Calculated properties

- yttrium lutetium mercury oxide (YLuHgO2) in I4mm, No. 107, on the lattice of YLuAgO2: MACE-MPA-0 (machine-learned potential) lowest optical phonon at the zone centre (negative if imaginary) 49.61 cm⁻¹
- Tl2Pb2S3 in C2/m, -1% biaxial strain in the (001) plane: r2SCAN+rVV10 lowest optical phonon at the zone centre (negative if imaginary) 38.45 cm⁻¹
- 2H-tungsten telluride in P6_3/mmc, No. 194, +1.6% uniaxial strain along [0001]: r2SCAN+rVV10 lowest optical phonon at the zone centre (negative if imaginary) 19.24 cm⁻¹
- WRu5Si4 in P4/mmm: GGA-PBEsol lowest optical phonon at the zone centre (negative if imaginary) 47.04 cm⁻¹
- intermetallic Pd2AgGa in I4/mmm, No. 139: r²SCAN lowest optical phonon at the zone centre (negative if imaginary) 116.4 cm⁻¹
- Cu3Au-type Pt3In, +0.8% biaxial strain in the (111) plane: PET-OMAD-S (machine-learned potential) lowest optical phonon at the zone centre (negative if imaginary) 103.9 cm⁻¹
- ordered Ga0.5Al0.5N in Cm, No. 8, +0.75% uniaxial strain along [100]: r²SCAN lowest optical phonon at the zone centre (negative if imaginary) 159.1 cm⁻¹, mean electronic relative permittivity 4.772, long-wavelength refractive index (mean over directions) 2.184; vs experiment: Ga0.5Al0.5N (alloy, P63mc): electronic permittivity = 4.4 (film, in the basal plane, infrared ellipsometry)
- intermetallic YCo4Ga in F-43m, No. 216: GGA-PBEsol lowest optical phonon at the zone centre (negative if imaginary) 109.6 cm⁻¹
- LaHBrI in R3m, No. 160: HSE06+D3 lowest optical phonon at the zone centre (negative if imaginary) 81.04 cm⁻¹
- Ti2CuAg3 in P-6m2, -0.75% biaxial strain in the (11-20) plane: r²SCAN lowest optical phonon at the zone centre (negative if imaginary) 35.77 cm⁻¹
- SrCa4CdS6 in C2/m, on the lattice of SrCa4CdSe6: r²SCAN lowest optical phonon at the zone centre (negative if imaginary) -27.17 cm⁻¹
- Cs2HgF5 in P4/mmm: HSE12 lowest optical phonon at the zone centre (negative if imaginary) 32.97 cm⁻¹